DFT results

## ordered CuCl0.5I0.5 [Pmc2_1]
PET-OMAD-S (machine-learned potential) results
shear modulus (Hill average): 12.01 GPa
Young's modulus (Hill average): 33.52 GPa

## ScBiSb2Te6 [Cm]
PET-OMAD-S+D3(BJ) (machine-learned potential) results
shear modulus (Hill average): 24.16 GPa
Young's modulus (Hill average): 61.36 GPa
Poisson's ratio (Hill average): 0.270

## B2 LiMg [Pm-3m]
PET-OMAD-S (machine-learned potential) results
shear modulus (Hill average): 15.37 GPa
Young's modulus (Hill average): 38.32 GPa
Poisson's ratio (Hill average): 0.247
longitudinal speed of sound in a polycrystal: 5.906 km/s
transverse speed of sound in a polycrystal: 3.425 km/s
elastic Debye temperature: 418.3 K

## TiCu [P-6m2]
EAM (force field) results
remark: doubtful: it relaxed to a cell whose proportions differ from the given one's by over 8%
shear modulus (Hill average): 33.45 GPa
Young's modulus (Hill average): 89.95 GPa
elastic constant C11: 137.1 GPa
elastic constant C12: 93.72 GPa
elastic constant C13: 55.80 GPa
elastic constant C33: 184.6 GPa
experiment: TiCu (amorphous): Young's modulus = 96.7 GPa (293 K)

## NbV2MoO6 [R3]
PET-OMat-S (machine-learned potential) results
remark: doubtful: it relaxed to a cell whose proportions differ from the given one's by over 8%
shear modulus (Hill average): 73.21 GPa
Young's modulus (Hill average): 190.0 GPa
elastic constant C11: 236.0 GPa
elastic constant C12: 101.0 GPa
elastic constant C13: 127.8 GPa
elastic constant C33: 223.8 GPa

## YNbO4 [P2_1]
MACE-MPA-0 (machine-learned potential) results
shear modulus (Hill average): 63.27 GPa
Young's modulus (Hill average): 163.1 GPa

## ordered CdTe0.375S0.125Se0.5 [R3m]
PET-OMat-S (machine-learned potential) results
shear modulus (Hill average): 13.66 GPa
Young's modulus (Hill average): 36.81 GPa
elastic constant C11: 62.94 GPa
elastic constant C12: 31.10 GPa
elastic constant C13: 26.82 GPa
elastic constant C33: 66.13 GPa

## PdCoOSe [R3m]
PET-MAD-S 1.6 (machine-learned potential) results
shear modulus (Hill average): 45.83 GPa
Young's modulus (Hill average): 124.1 GPa
elastic constant C11: 180.8 GPa
elastic constant C12: 94.61 GPa
elastic constant C13: 92.86 GPa
elastic constant C33: 441.7 GPa

## ordered KI0.75Cl0.25 [Im-3m]
PET-OMat-S (machine-learned potential) results
shear modulus (Hill average): 5.63 GPa
Young's modulus (Hill average): 14.79 GPa
elastic constant C11: 33.02 GPa
elastic constant C12: 3.31 GPa
elastic constant C44: 2.54 GPa
highest zone-centre vibration of the computed cell: 103.8 cm⁻¹

## diamond cubic Si
MACE-MPA-0 (machine-learned potential) results
shear modulus (Hill average): 49.13 GPa
Young's modulus (Hill average): 123.9 GPa
elastic constant C11: 127.3 GPa
elastic constant C12: 65.88 GPa
elastic constant C44: 67.29 GPa
Poisson's ratio (Hill average): 0.261
experiment: shear modulus = 64.1 GPa, Young's modulus = 169 GPa (along cantilever length), C11 = 165.8 GPa (single crystal, 300 K), C12 = 63.9 GPa (diamond cubic, single crystal, 300 K, picosecond acoustics phonon imaging), C44 = 80 GPa (single crystal, 300 K), Poisson's ratio = 0.223 (isotropic aggregate from single-crystal data)

## FePd2Ni4 [C2/m]
EAM (force field) results
shear modulus (Hill average): 45.72 GPa
Young's modulus (Hill average): 124.6 GPa
Poisson's ratio (Hill average): 0.363
longitudinal speed of sound in a polycrystal: 4.673 km/s
transverse speed of sound in a polycrystal: 2.167 km/s
elastic Debye temperature: 315.1 K

## Ba2ZrSnO6 [P4/mmm]
rigid-ion Morse (force field) results
shear modulus (Hill average): 97.82 GPa
Young's modulus (Hill average): 245.3 GPa
elastic constant C11: 293.0 GPa
elastic constant C12: 112.7 GPa
elastic constant C13: 89.95 GPa
elastic constant C33: 324.4 GPa

## AgCrSeTe [R3m]
PET-OMat-S (machine-learned potential) results
shear modulus (Hill average): 18.81 GPa
Young's modulus (Hill average): 50.63 GPa
elastic constant C11: 77.02 GPa
elastic constant C12: 32.61 GPa
elastic constant C13: 42.48 GPa
elastic constant C33: 116.1 GPa

## tetragonal NaNbO3 [P4/mbm]
DFT-PBE results
shear modulus (Hill average): 103.6 GPa
Young's modulus (Hill average): 245.6 GPa
elastic constant C11: 214.2 GPa
elastic constant C12: 63.20 GPa
elastic constant C13: 61.29 GPa
elastic constant C33: 414.8 GPa

## Al2InN3 [Cmc21]
DFT-r2SCAN results
shear modulus (Hill average): 103.7 GPa
Young's modulus (Hill average): 262.3 GPa
energy of mixing from InN and AlN in the P63mc structure: 7.244 meV/atom
Poisson's ratio (Hill average): 0.265
Vickers hardness (empirical estimate): 15.65 GPa
longitudinal speed of sound in a polycrystal: 8.121 km/s

## zinc-blende GaN
PBEsol+D3(BJ) results
shear modulus (Hill average): 98.71 GPa
Young's modulus (Hill average): 255.5 GPa
elastic constant C11: 281.3 GPa
elastic constant C12: 169.8 GPa
elastic constant C44: 144.6 GPa
Poisson's ratio (Hill average): 0.294
experiment: C11 = 285 GPa (4.7 K, picosecond acoustics); GaN (F-43m): Young's modulus = 293 GPa (film, Berkovich nanoindentation), C12 = 149 GPa (film, 515 nm, 295 K, surface Brillouin scattering), C44 = 157.7 GPa (film, 515 nm, 295 K, surface Brillouin scattering); GaN (P63mc): shear modulus = 118 GPa, Poisson's ratio = 0.23 (biaxial strain, survey of literature data, x-ray lattice strain)

## Ge5C3 [P-43m]
PET-OMat-S (machine-learned potential) results
shear modulus (Hill average): 89.00 GPa
Young's modulus (Hill average): 215.8 GPa
elastic constant C11: 215.0 GPa
elastic constant C12: 80.24 GPa
elastic constant C44: 107.2 GPa
highest zone-centre vibration of the computed cell: 596.1 cm⁻¹

## β-MgCl2
SevenNet-0+D3(BJ) (machine-learned potential) results
shear modulus (Hill average): 11.71 GPa
Young's modulus (Hill average): 29.25 GPa
elastic constant C11: 65.66 GPa
elastic constant C12: 16.52 GPa
elastic constant C13: 4.61 GPa
elastic constant C33: 21.54 GPa

## Ti4Fe8Sn3C [Pm-3m]
DFT-r2SCAN results
shear modulus (Hill average): 104.4 GPa
Young's modulus (Hill average): 269.3 GPa
Poisson's ratio (Hill average): 0.289
longitudinal speed of sound in a polycrystal: 6.501 km/s
transverse speed of sound in a polycrystal: 3.540 km/s
elastic Debye temperature: 506.1 K

## ordered Zn0.75Cd0.25Se [P-43m]
DFT-PBE results
shear modulus (Hill average): 22.30 GPa
Young's modulus (Hill average): 58.66 GPa
elastic constant C11: 71.60 GPa
elastic constant C12: 43.69 GPa
elastic constant C44: 30.53 GPa
Poisson's ratio (Hill average): 0.316

## Fe [Fm-3m]
PET-OMat-S (machine-learned potential) results
shear modulus (Hill average): 99.92 GPa
Young's modulus (Hill average): 229.4 GPa
elastic constant C11: 168.6 GPa
elastic constant C12: 78.67 GPa
elastic constant C44: 169.1 GPa
Poisson's ratio (Hill average): 0.148
experiment: Fe (Im-3m): shear modulus = 80 GPa (99.9+% purity), Poisson's ratio = 0.29 (polycrystal, 295 K); Fe (ferrite, Im-3m): Young's modulus = 206 GPa

## Si3Ge2Sn [P3m1]
PET-OMat-S (machine-learned potential) results
shear modulus (Hill average): 39.93 GPa
Young's modulus (Hill average): 98.80 GPa
elastic constant C11: 118.3 GPa
elastic constant C12: 34.09 GPa
elastic constant C13: 31.12 GPa
elastic constant C33: 135.3 GPa

## TiNb2C3 [Immm]
SevenNet-0 (machine-learned potential) results
shear modulus (Hill average): 131.3 GPa
Young's modulus (Hill average): 341.4 GPa
highest zone-centre vibration of the computed cell: 579.8 cm⁻¹
energy of mixing from TiC and NbC in the Fm-3m structure: -26.48 meV/atom
Poisson's ratio (Hill average): 0.300
longitudinal speed of sound in a polycrystal: 8.242 km/s

## Hg3Zn3TeS2Se3 [P31m]
PET-OMAD-S+D3(BJ) (machine-learned potential) results
shear modulus (Hill average): 19.05 GPa
Young's modulus (Hill average): 51.74 GPa
highest zone-centre vibration of the computed cell: 312.5 cm⁻¹
energy of mixing from HgZnSSe and HgZnTeSe in the P3m1 structure: -2.510 meV/atom
Poisson's ratio (Hill average): 0.358
longitudinal speed of sound in a polycrystal: 3.514 km/s

## KMnS2 [C2/c]
SevenNet-0 (machine-learned potential) results
shear modulus (Hill average): 3.12 GPa
Young's modulus (Hill average): 8.37 GPa
Poisson's ratio (Hill average): 0.343
longitudinal speed of sound in a polycrystal: 2.226 km/s
transverse speed of sound in a polycrystal: 1.089 km/s
elastic Debye temperature: 124.6 K

## ordered PbHf0.5Zr0.5O3 [R3m]
SevenNet-0 (machine-learned potential) results
shear modulus (Hill average): 51.17 GPa
Young's modulus (Hill average): 134.6 GPa
elastic constant C11: 219.2 GPa
elastic constant C12: 93.45 GPa
elastic constant C13: 74.71 GPa
elastic constant C33: 176.0 GPa

## MoCrO5S [Pm]
PBE+D3(BJ) results
shear modulus (Hill average): 10.16 GPa
Young's modulus (Hill average): 25.96 GPa
Poisson's ratio (Hill average): 0.278

## galena (PbS) [Fm-3m]
PET-OMat-S (machine-learned potential) results
shear modulus (Hill average): 26.30 GPa
Young's modulus (Hill average): 66.95 GPa
elastic constant C11: 121.0 GPa
elastic constant C12: 13.17 GPa
elastic constant C44: 15.54 GPa
Poisson's ratio (Hill average): 0.273
experiment: shear modulus = 31.9 GPa (295 K, Voigt-Reuss-Hill average of measured elastic constants), Young's modulus = 70.2 GPa (300 K, from measured sound speeds, ultrasonic pulse-echo), C11 = 127 GPa (galena, single crystal, 298 K), C12 = 29.8 GPa (galena, single crystal, 298 K), C44 = 25 GPa (galena, single crystal, 298 K), Poisson's ratio = 0.276 (isotropic average of measured elastic constants)

## TaWCN [Pmm2]
PET-OMAD-S (machine-learned potential) results
shear modulus (Hill average): 221.1 GPa
Young's modulus (Hill average): 546.1 GPa
Poisson's ratio (Hill average): 0.235

## Bi8O8TeSe3 [C2/m]
SevenNet-l3i5 (machine-learned potential) results
shear modulus (Hill average): 25.63 GPa
Young's modulus (Hill average): 69.05 GPa
highest zone-centre vibration of the computed cell: 458.7 cm⁻¹
energy of mixing from Bi2O2Se and Bi2O2Te in the I4/mmm structure: 0.977 meV/atom
Poisson's ratio (Hill average): 0.347
longitudinal speed of sound in a polycrystal: 3.445 km/s

## ordered AlP0.25Sb0.5As0.25 [Cm]
DFT-PBE results
shear modulus (Hill average): 34.89 GPa
Young's modulus (Hill average): 87.69 GPa
highest zone-centre vibration of the computed cell: 390.2 cm⁻¹
energy of mixing from Al4PAs3 and Al4PSb3 in the Cm structure: 8.163 meV/atom
Poisson's ratio (Hill average): 0.257
Vickers hardness (empirical estimate): 5.268 GPa

## Al2NP [R3m]
PET-OMat-S+D3(BJ) (machine-learned potential) results
shear modulus (Hill average): 60.80 GPa
Young's modulus (Hill average): 155.3 GPa
elastic constant C11: 192.3 GPa
elastic constant C12: 54.26 GPa
elastic constant C13: 74.35 GPa
elastic constant C33: 276.2 GPa